Simulation summary

DFT (r2SCAN) gives Cr₂MgSe₄ (Fd-3m, #227) a volume of 22.0 Å³ per atom.
r2SCAN+rVV10 gives Bi₂Ca₃Te₆ (R-3m, #166) a volume of 33.5 Å³ per atom.
r2SCAN+U predicts that BaO₁₄P₄Ti₂ (C2/c, #15) has a volume of 13.0 Å³ per atom.
As measured, AlBa2H7 (C2/c) has a volume of 14.09 Å³/atom (diffraction). DFT (r2SCAN) gives AlBa₂H₇ (C2/c, #15) a volume of 14.1 Å³ per atom.
Experimentally, Be(H2PO2)2 (P41212) has a volume of 11.45 Å³/atom (293 K, diffraction). r2SCAN+rVV10 gives Be(H2PO2)2 (P41212) a volume of 10.8 Å³ per atom.
DFT (r2SCAN) gives AlVO4 (C2221) a volume of 20.8 Å³ per atom.
As measured, AgAsHgS3 (Cc) has a volume of 21.86 Å³/atom (diffraction). DFT (r2SCAN) predicts that laffittite (AgAsHgS₃) has a volume of 22.7 Å³ per atom.
DFT (r2SCAN) gives CaO₄Y (Cm, #8) a volume of 13.9 Å³ per atom.